{"formula": "In₃Al₂Sb₅", "sg": "I4̄m2", "xc": "LAK", "calculated Eg^dir [eV]": 0.538}
{"formula": "alpha-cristobalite silicon(IV) oxide", "sg": "P4₁2₁2", "case": "uniaxial [001] strain of -1.5%", "expt.": "unstrained SiO2 (P42/mnm): optical gap = 8.75 eV (single crystal, 290 K, optical absorption threshold)", "xc": "PBEsol", "calculated Eg^dir [eV]": 5.892}
{"formula": "Sc₄InN₅", "sg": "I4/mmm", "xc": "PBE", "calculated Eg^dir [eV]": 0.215}
{"formula": "CaZrO3", "sg": "Pnma", "xc": "LDA", "remark": "doubtful", "calculated Eg^dir [eV]": 4.022}
{"formula": "dirubidium trisulfide", "sg": "Cmc2₁", "xc": "PBEsol+D3(BJ)", "calculated Eg^dir [eV]": 1.292}
{"formula": "SnSiSSe3", "case": "sheet, +1.2% biaxial strain in its plane", "xc": "r2SCAN", "calculated Eg^dir [eV]": 0.967}
{"formula": "scandium orthoaluminate", "sg": "R3c", "xc": "r2SCAN", "calculated Eg^dir [eV]": 5.352}
{"formula": "InAl₂P₃", "sg": "P3m1", "xc": "PBE", "calculated Eg^dir [eV]": 1.747}
{"formula": "zinc-blende GaAs", "sg": "F-43m", "expt.": "band gap = 1.4 eV (300 K)", "xc": "HSE06+D3(BJ)", "calculated Eg^dir [eV]": 1.389}
{"formula": "GaS", "case": "sheet", "xc": "HSE06@PBE", "calculated Eg^dir [eV]": 3.417}
{"formula": "LiCdP", "sg": "F-43m", "case": "on the lattice of LiZnP", "expt.": "unstrained LiCdP (half-Heusler, F-43m): band gap = 1.3 eV", "xc": "HSE06@PBE", "calculated Eg^dir [eV]": 2.218}
{"formula": "Zr₂IrAuSn₂", "sg": "R3m", "xc": "PBE", "calculated Eg^dir [eV]": 1.469}